First-principles data

CdLa₃O (Pm3̄m), -1% uniaxial strain along [110] | r2SCAN meta-GGA | volume 26.2 Å³ per atom
CuLa₂LiO₂S₂ (P4̄m2), +1.6% biaxial strain in the (100) plane | r2SCAN+D4 | lowest optical phonon at the zone centre (negative if imaginary) 63.46 cm⁻¹ | mean electronic relative permittivity 5.744 | long-wavelength refractive index (mean over directions) 2.397
InGa2B2As5 (Imm2) | DFT-LDA (remark: doubtful: it includes the strain energy of another functional's geometry) | formation energy -0.05 eV per atom
Ba₂I₆Sn (C2/m) | HSE06 hybrid DFT | calculated band gap 2.85 eV
H₆IrLa (R3̄m), -1.2% biaxial strain in the (11-20) plane | vdW-DF3-opt1 | energy relative to the unstrained cell 1.341 meV/atom | mean in-plane stress, positive in tension -1.948 GPa
CuP₂PdSr₂ (P6̄m2) | MACE-MPA-0 (machine-learned potential) | formation energy -0.91 eV per atom
AgCu₂Ta (P4/mmm) | HSE06 hybrid DFT (remark: doubtful: it includes the strain energy of another functional's geometry) | formation energy 0.19 eV per atom
ZrNi2Sn (P63/mmc), on the lattice of ZrNi2Al | HSE06 hybrid DFT | calculated band gap 0.00 eV [measured: unstrained ZrNi2Sn (Heusler, Fm-3m): band gap = 0 eV (a metal, no gap)]
CsCuI2 (P4/nmm) | DFT (PBEsol) (remark: without LO-TO splitting) | highest zone-center phonon frequency 163 cm⁻¹
rhombohedral perovskite CuLaO₃ | PBEsol+DMFT | largest lasting moment of a d shell in the paramagnet 0.110 μB | largest instantaneous moment of a d shell 0.941 μB | mass enhancement of the quasiparticles 1.318
indium monoselenide (Pnnm) | r2SCAN50 | volume 27.4 Å³ per atom
NVW (Imma) | DFT-LDA | density of states within about 0.2 eV of the Fermi level 0.460 states/eV per atom
NbO₁₀Sb₂Ta (Amm2) | HSE06 hybrid DFT (remark: without LO-TO splitting) | highest zone-center phonon frequency 1000 cm⁻¹
arsenic dioxide (Im3̄m) | r2SCAN+D3(BJ) | lowest optical phonon at the zone centre (negative if imaginary) 118.4 cm⁻¹
Cs₃O₂PS₂ (Imm2) | PBE0-1/3 | calculated smallest direct gap 5.548 eV
Ca₃F₃P (P2₁/m) | r2SCAN meta-GGA (remark: doubtful) | mean electronic relative permittivity 3.687 | long-wavelength refractive index (mean over directions) 1.920
SrZrF6 (Fm-3m) | PET-MAD-S 1.6 (machine-learned potential) | lowest optical phonon at the zone centre (negative if imaginary) 20.44 cm⁻¹
AlGeO₃ (P3̄1m), at 10 GPa | GW (G₀W₀@r2SCAN) | calculated smallest direct gap 7.012 eV
Nb₂Pd (Fmmm), -1% biaxial strain in the (100) plane | PET-MAD-S 1.6 (machine-learned potential) (remark: without LO-TO splitting) | highest zone-center phonon frequency 225 cm⁻¹
Nb₇Ta₂ (C2/m), +2% biaxial strain in the (100) plane | DFT (PBEsol) (remark: doubtful) | energy relative to the unstrained cell 4.970 meV/atom
Cd₂S₃Te₂Zn₃ (R3m) | PET-MAD-S 1.6 (machine-learned potential) | volume 25.3 Å³ per atom
GaN₃Sc₂ (P3̄m1), +1% biaxial strain in the (0001) plane, other dimensions held | HSE06 hybrid DFT | calculated band gap 1.86 eV
moganite (silica), +1.5% biaxial strain in the (010) plane, other dimensions held | SCAN+rVV10 | calculated smallest direct gap 6.614 eV [measured: unstrained SiO2 (P42/mnm): optical gap = 8.75 eV (single crystal, 290 K, optical absorption threshold)]
IrMo₂Si₃ (P4/mmm) | MACE-MPA-0 (machine-learned potential) | elastic constant C44 56.83 GPa | Poisson's ratio (Hill average) 0.419 | longitudinal speed of sound in a polycrystal 5.313 km/s | transverse speed of sound in a polycrystal 1.984 km/s | elastic Debye temperature 280.6 K
wolframite indium niobate, +3% shear strain between [100] and [010] | HSE06+BSE | binding energy of the lowest direct exciton 0.564 eV | energy of the lowest bright exciton 4.550 eV | refractive index at 589 nm with excitons 2.301
KLiO (Cmce), +2.25% shear strain between [100] and [010] | evGW0@r2SCAN | calculated smallest direct gap 5.075 eV
CdHgSe₅Zn₃ (R3m) | HSE06 hybrid DFT | calculated smallest direct gap 1.190 eV
AlCuNi₄P (P4/mmm) | r2SCAN meta-GGA | resistivity at 300 K 9.9 μΩ cm
CaSnTe2 (R-3m) | evGW0@r2SCAN | calculated smallest direct gap 1.621 eV
EuZnSi (P63/mmc) | PBEsol+U | density of states within about 0.2 eV of the Fermi level 0.282 states/eV per atom | spin polarisation near the Fermi level 64.66 % | largest spin moment on one atom 6.720 μB
Al₃RhRu₂ (P4/mmm) | MS-PBEl | density of states within about 0.2 eV of the Fermi level 0.585 states/eV per atom
GeMg₂N₄Si (I4̄) | DFT (PBEsol) (remark: without LO-TO splitting) | highest zone-center phonon frequency 807 cm⁻¹